## rock-salt BaSe (Fm-3m), temperature: 300, bands: hse06, carriers: holes, doping: 19
derived from HSE06 and from r²SCAN's bands fitted to HSE06's (with spin-orbit coupling) results
computed band gap with SOC: 2.66 eV
experiment: band gap 3.6 eV

## InGaO₃ (R3c, rhombohedral), temperature: 300, carriers: electrons, doping: 19
r²SCAN's bands with HSE06's correction to the gap (with spin-orbit coupling) results
computed band gap with SOC: 3.40 eV
experiment: InGaO3 (β-Ga2O3 type, C2/m): band gap 3.3 eV (approximate)

## Ge7SiO16 (Immm)
HSE06 hybrid DFT results
computed band gap with SOC: 4.16 eV
mass density: 6.04 g/cm^3
energy relative to the most stable decomposition products: 32 meV per atom

## Mg₂CdIn₆Ge₃P₁₂ (I-42m, tetragonal)
r2SCAN meta-GGA results
computed band gap with SOC: 1.49 eV

## NaSr₂Al(CN₂)₄ (Pban, orthorhombic)
HSEsol results
computed band gap with SOC: 5.03 eV
mass density: 3.05 g/cm^3
energy relative to the most stable decomposition products: 74 meV per atom

## Si₃As₂S₃ (Imm2, orthorhombic), temperature: 300, carriers: holes, doping: 19
r2SCAN meta-GGA results
computed band gap with SOC: 1.23 eV

## HgZn₅Si₆As₁₂ (I-4, tetragonal)
r²SCANh results
computed band gap with SOC: 1.80 eV
mass density: 5.07 g/cm^3
energy relative to the most stable decomposition products: 10 meV per atom

## MgIn₂SnO₆ (Ibca, orthorhombic), temperature: 300, bands: hse06, carriers: electrons, doping: 19
derived from HSE06 and from r²SCAN's bands fitted to HSE06's (with spin-orbit coupling) results
computed band gap with SOC: 3.16 eV

## Rb₃KBa₄Ti₄Nb₄O₂₄ (R3m, rhombohedral)
DFT (PBEsol) results
computed band gap with SOC: 2.25 eV

## Ti₅WO₁₃ (P2₁/c, monoclinic)
HSE06 hybrid DFT results
computed band gap with SOC: 3.65 eV
mass density: 5.19 g/cm^3
energy relative to the most stable decomposition products: 44 meV per atom

## Mg3CdZn4Si6As12S2 (Pmm2)
r²SCANh results
computed band gap with SOC: 0.86 eV
mass density: 4.22 g/cm^3
energy relative to the most stable decomposition products: 76 meV per atom

## La₉Sc₇O₂₄ (P-1, triclinic)
HSE06 hybrid DFT results
computed band gap with SOC: 5.60 eV